NbAs in I41md by DFT (PBEsol) => lattice constant a 3.441 Å, lattice constant c 11.59 Å, density 8.125 g/cm³, mean distance to the nearest neighbour 2.603 Å, mean distance from As to its 6 nearest neighbours 2.607 Å; vs experiment: a = 3.452, c = 11.68 Å (NbAs type), density 7.93 g/cm³ (tetragonal)
NaLiSb2Se4 in Cm, (010) face, 8.6 Å thin film by SCAN (remark: doubtful: it includes the strain energy of another functional's geometry) => surface energy 0.2 J/m2
HfTaTe4 in P-3m1, neutral tantalum vacancy defect (Vac_{Ta}), pure-element reservoirs, 24-atom supercell by PET-OMat-S (machine-learned potential) (remark: doubtful: it includes the strain energy of another functional's geometry) => formation energy 1.7 eV
FeNiTe2 in P-3m1 by DFT (PBE) => computed band gap 0.0 eV
CdSnS3 in R3m by PBE+D3 => computed band gap 0.0 eV
fcc Co, niobium at a substitutional site (Nb_{Co}), 1 out of 27 by MACE-MPA-0 (machine-learned potential) => substitution energy 0.4 eV
In2AsSb in P3m1, (11-20) surface, 4.4 Å film by DFT (PBEsol) => electron affinity 3.6 eV
HfZr2TiSi8 in Cm, neutral silicon vacancy defect (Vac_{Si}) (site 2 of 6), pure-element reservoirs, 24-atom supercell by PET-OMAD-S (machine-learned potential) => formation energy 1.2 eV
LaIrSi3 in I4mm by PET-OMat-S (machine-learned potential) => formation energy -0.9 eV/atom
AgAl in I41/amd, (001) surface, 6.3 Å film by WC => work function 4.4 eV
Hf3TiN4 in Pm-3m by SCAN => computed band gap 0.0 eV
InGaSe2 in P6_3mc by SevenNet-l3i5+D3(BJ) (machine-learned potential) => volume 27 Å³/atom
In2AlAs3 in I-4m2 by HSE06@PBE => computed smallest direct gap 0.971 eV
Rb2PtI6 in Fm-3m, (111) surface, 6.4 Å film by HSE06@PBE => computed smallest direct gap 1.765 eV; vs experiment: bulk Rb2PtI6 (Fm-3m): band gap 1.33 eV (powder)
MgZn2CdO4 in Pm by SevenNet-l3i5 (machine-learned potential) => shear modulus (Hill average) 31.99 GPa, Young's modulus (Hill average) 87.75 GPa, highest zone-centre vibration of the computed cell 547.4 cm⁻¹, energy of mixing from MgZn3O4 and MgCd3O4 in the Amm2 structure 25.42 meV/atom, Poisson's ratio (Hill average) 0.371, longitudinal speed of sound in a polycrystal 5.533 km/s
PbGe3 in P3m1, (11-20) face, 10.5 Å thin film by DFT (PBEsol) => work function 4.4 eV